DFT results

We ran AM05 on orthorhombic TaWN2 (Pmm2) and found that its near-Fermi-level density of states (DOS, window half-width ≈ 0.4 eV) is 0.383 states/eV per atom.
We ran r2SCAN on Sn substituting for Zr in Zr2N (P42/mnm) (1 in 16) and found that its substitution energy E_sub is 3.01 eV.
When a neutral Zn vacancy (site 2 of 2) in MgZn2O3 (P3m1) (under +0.75% of biaxial strain in the (0001) plane ({111} on the underlying cubic axes), 24-atom cell) is calculated with LAK, the computed widest band gap in the vicinity of the Fermi level is 1.859 eV and the computed HOMO-LUMO energy gap ΔEHL is 0.000 eV. Experimentally, MgZn2O3 (alloy, P63mc) has a band gap of 3.99 eV (film, optical transmission).
We ran MEAM (force field) on orthorhombic PtCu3 (Pmmm) and found that its cell volume per atom is 12.7 Å^3/atom.
We ran HSE06@PBE on the (001) surface of K2NiF4-type Ba2PbO4 (20.1 Å thick film) and found that its computed smallest direct gap is 2.525 eV.
When tetragonal ordered Cs0.5Li0.5Br (P4/nmm) is calculated with HSE06+D3(BJ), the computed bandgap is 5.25 eV.
We ran PBEsol on the (11-20) surface of TiNbC2 (R-3m) (6.2 Å film) and found that its computed bandgap is 0.00 eV.
We ran r2SCAN on the (111) surface of L12 TiPt3 (Pm-3m) (9.0 Å film) and found that its ⟨dNN⟩ is 2.627 angstrom, its height difference between the highest and lowest nuclei in the film is 6.811 angstrom and its separation of the closest pair of atoms is 2.586 angstrom.
We ran PBEsol on niobium on the tantalum site (NbTa) (site 1 of 2) in monoclinic Ta3Ti2C5 (C2/m) (11.1% Nb doping) and found that its near-Fermi-level density of states (DOS, window half-width ≈ 0.4 eV) is 0.298 states/eV per atom.
We ran PET-OMat-S+D3(BJ) (machine-learned potential) on a free-standing 2D crystal of monoclinic HfSnS2Se2 (Pm) (1 ML) and found that its enthalpy of formation is -0.85 eV/atom.
When a free-standing 2D crystal of orthorhombic ordered W0.5Mo0.5Se1.5Te0.5 (Pmc21) (2 ML) is calculated with optB88-vdW (remark: doubtful), the valence band maximum below the vacuum level is 5.41 eV.
When the (110) surface of orthorhombic tridymite (SiO2) (C2221) (13.2 Å film) is calculated with PBE+D3(BJ), the valence band maximum below the vacuum level is 6.52 eV. Experiment gives SiO2 (amorphous) an ionisation energy of 9.4 eV.
When a free-standing 2D crystal of Janus PtSSe (P3m1) (3 ML) is calculated with rev-vdW-DF2 (remark: doubtful), the EA is 5.82 eV.
We ran PBE on the (100) surface of PtNiAl2 (P21) (9.5 Å film) and found that its near-Fermi-level density of states (DOS, window half-width ≈ 0.2 eV) is 0.383 states/eV per atom.
When a neutral tantalum vacancy defect (VTa) (site 3 of 3) in triclinic Ta3MoSe8 (P1) (24 atoms/cell) is calculated with PBE+D3(BJ), the near-Fermi-level density of states (DOS, window half-width ≈ 0.4 eV) is 0.497 states/eV per atom.
When orthorhombic ordered Ga0.5Al0.25In0.25As0.75Sb0.25 (Pmm2) is calculated with PBEsol, the enthalpy of formation is -0.24 eV/atom.